Simulation summary

phenacite-type Zn2GeO4; DFT (PBEsol); mean atomic volume: 13 A^3/atom [experiment: volume = 13.41 Å³/atom (diffraction)]
GaMnFe2 in Fm-3m; hybrid DFT (HSE06); mean atomic volume: 14 A^3/atom
KTP-type TlTiO5P; RPBE; mean atomic volume: 15 A^3/atom [experiment: volume = 13.72 Å³/atom (293 K, diffraction)]
wurtzite CuH; hybrid DFT (HSE06); mean atomic volume: 8 A^3/atom [experiment: volume = 8.36 Å³/atom (diffraction)]
AlNdGe in I41md; r²SCAN0; mean atomic volume: 22 A^3/atom
TaAgO3 in R3c; DFT (PBEsol); mean atomic volume: 12 A^3/atom [experiment: volume = 12.10 Å³/atom (diffraction)]
Bi4Si3O12 in I-43d; B3LYP; mean atomic volume: 15 A^3/atom [experiment: volume = 14.38 Å³/atom (diffraction)]
cubanite (CuFe2S3) in Pnma; r²SCAN, at 300 K with vibrations; mean atomic volume: 19 A^3/atom [experiment: volume = 18.59 Å³/atom (diffraction)]
In2Au in Fm-3m; r²SCAN0; mean atomic volume: 23 A^3/atom [experiment: volume = 22.91 Å³/atom (diffraction)]
thenardite-type Cd2SiO4; revPBE; mean atomic volume: 13 A^3/atom
kieserite-type FeSO4·H2O; r²SCAN+D3 (remark: D3 may have made this false); mean atomic volume: 10 A^3/atom [experiment: volume = 10.10 Å³/atom (113 K, diffraction)]
ilmenite-type TiMnO3; r²SCAN+U; mean atomic volume: 11 A^3/atom [experiment: volume = 10.89 Å³/atom (diffraction)]
Cs2KMnF6 in Fm-3m; r²SCANh; mean atomic volume: 18 A^3/atom
CrVO4-type VInO4; HSE06+D3; mean atomic volume: 13 A^3/atom [experiment: volume = 13.53 Å³/atom (diffraction)]
TiFe in Pm-3m; DFT (r2SCAN); mean atomic volume: 13 A^3/atom [experiment: volume = 13.18 Å³/atom (diffraction)]
Ti2Yb2O7 in Fd-3m; RPBE; mean atomic volume: 12 A^3/atom [experiment: volume = 11.48 Å³/atom (293 K, diffraction)]